Computed values

[LDA] spinel nickel chromite [Fd-3m]: cell length a = 8.073 Å; vs experiment: a = 8.3 Å (spinel)
[revPBE+D3] sillenite-type Bi12GeO20: cell length a = 10.155 Å; vs experiment: a = 10.146 Å (body-centred cubic)
[revPBE] KSb5S8 [Pc] (remark: it relaxed far from the starting structure): cell length a = 9.444 Å, cell parameter along the b axis = 21.517 Å, c-axis lattice parameter = 14.266 Å, lattice angle β = 135.65 deg
[PBE0] potassium trihydrogen selenite [Pbcn]: cell length a = 16.446 Å, cell parameter along the b axis = 6.464 Å, c-axis lattice parameter = 6.471 Å
[r²SCAN+rVV10] orthorhombic lanthanum indate [Pnma]: cell length a = 5.934 Å, cell parameter along the b axis = 8.217 Å, c-axis lattice parameter = 5.719 Å; vs experiment: a = 5.941, b = 8.219, c = 5.725 Å (orthorhombic perovskite, single crystal, Pnma setting, on the paper's own axes)
[r²SCAN] geikielite (magnesium titanate) [R-3]: cell length a = 5.054 Å, c-axis lattice parameter = 13.879 Å; vs experiment: a = 5.054, c = 13.898 Å (geikielite, ilmenite type, 299 K, X-ray diffraction)
[r²SCAN0] Hg3Tl2S4 [C2/c]: cell length a = 11.789 Å, cell parameter along the b axis = 6.706 Å, c-axis lattice parameter = 13.378 Å, lattice angle β = 113.56 deg
[r²SCAN+D3] magnesite (magnesium carbonate) [R-3c]: cell length a = 4.625 Å, c-axis lattice parameter = 14.864 Å; vs experiment: a = 4.634, c = 15.019 Å
[AM05] CsErZnSe3 [Cmcm]: cell length a = 4.096 Å, cell parameter along the b axis = 16.100 Å, c-axis lattice parameter = 10.776 Å; vs experiment: a = 4.117, b = 15.816, c = 10.857 Å (153 K, diffraction, on the paper's own axes)
[MS2] NdN [Fm-3m]: cell length a = 5.118 Å; vs experiment: a = 5.15 Å (NaCl type)
[r²SCAN+D4] NH6AsO4 [I-42d]: cell length a = 7.571 Å, c-axis lattice parameter = 7.673 Å; vs experiment: a = 7.694, c = 7.718 Å (tetragonal, paraelectric)
[r²SCAN0] hexagonal Mn3Ge [P63/mmc]: cell length a = 5.791 Å, c-axis lattice parameter = 4.579 Å; vs experiment: a = 5.347 Å (D0_19, composition Mn3.4Ge)
[vdW-DF3-opt2] silver aluminum telluride [I-42d]: cell length a = 6.353 Å, c-axis lattice parameter = 12.119 Å; vs experiment: a = 6.309, c = 11.85 Å (chalcopyrite, 298 K)
[vdW-DF3-opt2] β-lithium gallate: cell length a = 5.420 Å, cell parameter along the b axis = 6.371 Å, c-axis lattice parameter = 5.041 Å; vs experiment: a = 5.406, b = 6.38, c = 5.013 Å (beta, orthorhombic, Pna2_1 setting, X-ray powder diffraction, on the paper's own axes)
[revPBE] monoclinic germanium phosphide [C2/m] (remark: it relaxed far from the starting structure): cell length a = 21.884 Å, cell parameter along the b axis = 3.677 Å, c-axis lattice parameter = 12.137 Å, lattice angle β = 124.43 deg; vs experiment: a = 15.14, b = 3.638, c = 9.19 Å (on the paper's own axes)
[rev-vdW-DF2] chalcopyrite cadmium silicon arsenide: cell length a = 5.933 Å, c-axis lattice parameter = 11.013 Å; vs experiment: a = 5.885, c = 10.881 Å (chalcopyrite, 298 K)